Simulation summary

formula	symmetry	case	method	remark	result	experiment
w-BN	#186	-	DFT-LDA	-	elastic constant C33 1109 GPa; elastic constant C44 351.9 GPa; polycrystalline Poisson's ratio ν (Hill average) 0.123; Vickers hardness (empirical model) 62.09 GPa; polycrystalline P-wave velocity 16.40 km/s; polycrystalline transverse sound velocity 10.75 km/s	Knoop hardness = 3400 kgf/mm² (wurtzite), longitudinal speed of sound = 16000 m/s, or 16 km/s (wurtzite, orientational average, inelastic X-ray scattering), transverse speed of sound = 11450 m/s (wurtzite, orientational average, inelastic X-ray scattering); BN (cubic, F-43m): Poisson's ratio = 0.15
MoTiTe4	#187	-	rev-vdW-DF2	-	enthalpy of formation -0.42 eV atom⁻¹	-
SiC	#156	-	r2SCAN meta-GGA	-	total energy with respect to the P63mc structure 0.99 meV per atom	-
Ba2ZrSnO6	#123	-	GGA-PBEsol	doubtful	hole effective mass (harmonic mean over directions) 1.176 m0	-
delta-MoN	#186	ε_biax = +2.4% in the (0001) plane	PET-MAD-S 1.6 (machine-learned potential)	-	mean atomic volume 10.4 A^3/atom	unstrained MoN (P63mc): volume = 10.01 Å³/atom (diffraction)
rhombohedral Al4C3	R-3m	+3% uniaxial strain along [0001]	r2SCAN meta-GGA	-	theoretical band-gap energy 1.60 eV	unstrained Al4C3 (R-3m): band gap = 2.0 eV (approximate value)
O3-NaCoO2	-	[1-100] axis strained by +3%, remaining dimensions unchanged	WC	-	average electron effective mass 1.13 m0	-
TaW	#65	[001] axis strained uniaxially by -2.25%	GGA-PBE	-	near-Fermi-level density of states (DOS, window half-width ≈ 0.2 eV) 0.724 states/eV per atom; average electron speed at the Fermi level 6.546 10⁵ m/s; total energy per atom referenced to zero strain 5.893 meV per atom; uniaxial stress σ (positive in tension) -5.126 GPa	-